Ti5Te4 [#87] by r2SCAN+rVV10 => formation energy -0.80 eV/atom
Mn3Al2Ge [#65] by r2SCAN => magnetic moment 0.00 μB/atom
MgAl2O4 [Cmcm] by r2SCAN => shear modulus 134 GPa, Young's modulus 334 GPa [observed: MgAl2O4 (cubic, Fd-3m): shear modulus = 108.5 GPa; MgAl2O4 (spinel, Fd-3m): Young's modulus = 260 GPa (298 K)]
Zr4CuGa [#97] by r2SCAN => density 7.03 g/cm³, energy above competing phases 18 meV/atom, cohesive energy 5.23 eV/atom, states at Fermi level 0.86 per eV per atom
orthorhombic Sr2Si [Pnma] by r2SCAN+rVV10 => formation energy -0.48 eV/atom [observed: formation enthalpy = -119.1 kJ/mol, or -0.4115 eV/atom (powder, 298 K, Knudsen effusion mass spectrometry and weight loss)]
Sr3Al3N5 [#2] by a learned potential, on a structure that the potential relaxed and DFT didn't => volume by a learned potential, on a structure that it relaxed and DFT didn't 14.52 Å³ per atom, formation energy by a learned potential, on a structure that it relaxed and DFT didn't -1.260 eV per atom, energy above rivals by a learned potential, on a structure that it relaxed and DFT didn't -2 meV per atom
FeNbO4 [#12] by r2SCAN+U => shear modulus 61 GPa, Young's modulus 165 GPa
Ca3Mo2O7 [#36] by HSE06 => largest atomic moment 0.98 μB, magnetisation 0.00 T, lead of parallel spins over the best other order -102 meV per magnetic atom
GdBO3 [#15] by r2SCAN (remark: the magnetic order is undecided) => magnetic moment 0.00 μB/atom [observed: saturation moment per atom = 1.32 μB (powder, 2 K, magnetisation saturated in 9 T)]
HgCd2O3 [#166] by r2SCAN => calculated band gap 0.43 eV
SrTeO4 [#88] by r2SCAN => shear modulus 36 GPa, Young's modulus 94 GPa
SrAg3Si [#129] by r2SCAN => calculated band gap 0.00 eV